revPBE+D3 run on monoclinic RbBa2P5O15 (No. 7) finished: a-axis lattice constant = 8.756 Å, cell length b = 7.340 Å, c-axis lattice parameter = 14.004 Å, ∠(a, c) = 128.41 °
r2SCAN with independent particles and r2SCAN's gap, at 589 nm run on rock-salt AgCl (No. 225), r2SCAN-optimized structure finished: index of refraction (n) = 2.26, optical anisotropy Δn = 0.000 [measured: refractive index 2.071 (at 589.3 nm)]
revPBE run on YAG (Y3Al5O12) (Ia-3d) finished: average volume per atom = 11.3 Å3/atom [measured: volume 10.83 Å³/atom (diffraction)]
SCAN run on hP12-WB2 finished: elastic stiffness constant C33 = 692 GPa, elastic stiffness constant C44 = 229 GPa, elastic stiffness constant C66 = 234 GPa
QSGW with the vertex run on CdSiP2 chalcopyrite, r2SCAN-optimized structure finished: computed band gap = 2.24 eV [measured: band gap 2.2 eV]
r2SCAN run on monoclinic Ba2TiO4 finished: ΔHf = -3.25 eV per atom [measured: formation enthalpy -2243 kJ/mol]
CAM-B3LYP run on orthorhombic Bi2ZnB2O7 (No. 32), r2SCAN-optimized structure finished: computed min. direct gap = 6.89 eV
HISS run on tetragonal TlInTe2 (I4/mcm), on the r2SCAN+rVV10 structure finished: computed min. direct gap = 1.19 eV
PBE run on c-In2O3 finished: ΔHf = -1.56 eV per atom [measured: formation enthalpy -920 kJ/mol (298 K)]
HSE06 run on orthorhombic Ni3(BO3)2 (No. 58), geometry optimized at the r²SCAN-D4 level (remark: on the structure from r²SCAN+D4) finished: electronic dielectric constant = 3.62
rev-vdW-DF2 run on α-Sn finished: average volume per atom = 36.0 Å3/atom [measured: volume 34.19 Å³/atom (diffraction)]
r2SCANh run on scheelite-type BaMoO4 finished: elastic stiffness constant C33 = 87.5 GPa, elastic stiffness constant C44 = 29.2 GPa, elastic stiffness constant C66 = 34.8 GPa
evGW0 run on BiTeI (P3m1), on the r2SCAN+rVV10 structure finished: computed min. direct gap = 1.95 eV [measured: BiTeI (P-3m1): band gap 0.38 eV]
RPBE run on monoclinic AlI3 (No. 14) (remark: it relaxed far from the starting structure) finished: ΔHf = -0.74 eV per atom [measured: formation enthalpy -310 kJ/mol (298 K)]
PBEsol run on tetragonal EuPd2Si2 (No. 139) finished: average volume per atom = 17.2 Å3/atom
MACE-MPA-0 (a learned potential that was trained on PBE), at its own relaxed structure and not DFT's run on B2 ScAl finished: ΔHf = -0.45 eV per atom
HSE06+D3 run on Pt2B (P63/mmc) finished: ΔHf = -0.22 eV per atom
r2SCAN run on rock-salt CaTe (Fm-3m) finished: bulk modulus = 40 GPa [measured: bulk modulus 41.8 GPa (high-pressure X-ray diffraction)]
HSE06 run on Sn4As3 (R-3m) finished: average volume per atom = 25.6 Å3/atom [measured: volume 24.76 Å³/atom (diffraction)]
vdW-DF-cx run on chalcopyrite CuAlSe2 (No. 122) finished: ΔHf = -0.60 eV per atom
r2SCAN+rVV10 run on Mn2SiO4 (Pnma) finished: ΔHf = -2.45 eV per atom [measured: formation enthalpy -413.5 kcal/mol (tephroite, 298 K)]
DD-r2SCANH with spin-orbit coupling run on Cs2AgSbCl6 double perovskite (No. 225), cell and ions relaxed in r2SCAN+rVV10 finished: computed band gap = 2.89 eV
PBE+D3 run on La2MgTiO6 (P21/c) finished: electronic dielectric constant = 5.21
r2SCAN run on monoclinic Sn2P2S6 (No. 7) finished: average volume per atom = 24.6 Å3/atom [measured: volume 22.86 Å³/atom (diffraction)]
PBE0 run on hexagonal Bi2Ge3O9 (No. 176) finished: computed band gap = 5.40 eV
optB86b-vdW run on trippkeite CuAs2O4 (remark: without LO-TO splitting) finished: maximum zone-center phonon frequency (no LO-TO splitting) = 734 1/cm [measured: highest zone-centre phonon 806.4 cm⁻¹ (tetragonal trippkeite (schafarzikite type), 295 K, Raman spectroscopy)]
r2SCAN0 run on cubic ZrW2O8 (No. 198), r2SCAN-optimized structure finished: computed min. direct gap = 6.36 eV [measured: band gap 4.0 eV (powder)]
HSE06+D3 run on tetragonal LaCoGe3 (No. 107) finished: ΔHf = -0.62 eV per atom
PBEsol run on tetragonal Ni3P finished: net magnetization = 0.00 Bohr magnetons per atom
PBE0 run on wurtzite-derived BeSiN2 finished: elastic stiffness constant C33 = 545 GPa, elastic stiffness constant C44 = 168 GPa, elastic stiffness constant C66 = 195 GPa
vdW-DF2 run on hexagonal MgB2 finished: elastic stiffness constant C33 = 263 GPa, elastic stiffness constant C44 = 55.6 GPa, elastic stiffness constant C66 = 177 GPa
HSE06+D3 run on Nb5Si3 (I4/mcm) finished: ΔHf = -0.90 eV per atom [measured: formation enthalpy -116 kcal/mol (298 K)]